- manganese molybdate (I41/a), double counting: following, kelvin: 600: PBEsol+DMFT at 600 K share of the density of states projected onto magnetic ions at the poorer gap edge in dynamical mean-field theory (0 if there is no gap or a wide band sets it) 1 %
- KBaTaS4 (I-4): HSE06 calculated VBM–CBM gap 3.1 eV
- LuCu2Al (R-3m): r2SCAN crystallographic density Dx 8.63 g/cm³, energy above the convex hull of competing phases 40 meV/atom, cohesive energy of the solid 4.31 eV per atom, density of states at the Fermi level 0.41 per eV per atom
- ScRhBi (Pnma): HSE06 calculated VBM–CBM gap 0.0 eV
- Li2Mn3O7 (C2/m): r²SCAN+U ΔHf -2.0 eV per atom
- ZrRuGe (P4/nmm): r2SCAN magnetization M 0.0 Bohr magnetons per atom
- cubic cadmium peroxide (Pa-3): r2SCAN volume per atom 12 A^3/atom
- CsAgF2 (I4/mcm): r²SCAN+rVV10 magnetization M 0.0 Bohr magnetons per atom
- Sc2Ni2Si (Immm): r2SCAN calculated VBM–CBM gap 0.0 eV
- MnAg11O2 (P-3m1): r2SCAN maximum atomic magnetic moment μ_max 2.91 μB, μ_0M_s 0.00 T, magnitude of the spin polarization at the Fermi level 0.0 %, lowest energy among non-FM spin configurations, referenced to FM -42 meV per magnetic atom
- EuRh2Cd2 (I4/mmm): r2SCAN magnetization M 1.3 Bohr magnetons per atom
- Ba2CuOsO6 (I4/mmm): r²SCANh calculated min. direct gap 0.75 eV, crystallographic density Dx 7.85 g/cm³
- Ir2BeZn (P4/mmm): r2SCAN volume per atom 12 A^3/atom
- CaAl2O(BO3)2 (P-6): r2SCAN volume per atom 13 A^3/atom
- Li7Sn (Fm-3m): PBE magnetization M 0.0 Bohr magnetons per atom
- BaSc2S4 (Cmcm): HSE06 calculated VBM–CBM gap 1.8 eV
- ThB2C (R-3m): r2SCAN ΔHf -0.6 eV per atom
- ZrFeIr4 (I4/mmm): r2SCAN ΔHf -0.6 eV per atom
- (Se3S3)(Cl2)3 (R3): r²SCAN+D4 crystallographic density Dx 2.43 g/cm³, energy above the convex hull of competing phases 281 meV/atom
- thiospinel FeSc2S4: PBE maximum atomic magnetic moment μ_max 3.14 μB, μ_0M_s 0.00 T, magnitude of the spin polarization at the Fermi level 0.0 %, lowest energy among non-FM spin configurations, referenced to FM -7 meV per magnetic atom
- CsBSe3 (Cc): r²SCAN+rVV10 ΔHf -0.7 eV per atom
- CaYAlO4 (I4mm): r2SCAN volume per atom 11 A^3/atom
- bismuth oxyselenide (Pnma): r²SCAN+rVV10 ΔHf -1.0 eV per atom [experiment: Bi2O2Se (I4/mmm): formation enthalpy -438 kJ/mol (give or take 0.035, at 298 K, from decomposition pressures)]
- LiCa3OsO6 (R-3c): r2SCAN volume per atom 12 A^3/atom [experiment: volume 12.17 Å³/atom (290 K, diffraction)]
- Li2SrCaP2 (P-3m1): r2SCAN ΔHf -1.2 eV per atom
- zircon-type NbBO4: r2SCAN ε∞ (r2SCAN) 5.47
- SmBi3 (P63/mmc): r²SCAN+rVV10 crystallographic density Dx 10.69 g/cm³, energy above the convex hull of competing phases 134 meV/atom, density of states at the Fermi level 0.51 per eV per atom
- TiMoCl6 (P312): r²SCAN+U+rVV10 magnetization M 0.0 Bohr magnetons per atom
- LiHfPtAl (F-43m): r2SCAN volume per atom 16 A^3/atom
- Li3VS4 (I-42m): HSE06 calculated VBM–CBM gap 2.6 eV
- Cs2Ba(CO3)2 (R-3m): r²SCAN+rVV10 rigidity modulus 12 GPa, Young's modulus 32 GPa
- LaHg2 (P6/mmm): PBE magnetization M 0.0 Bohr magnetons per atom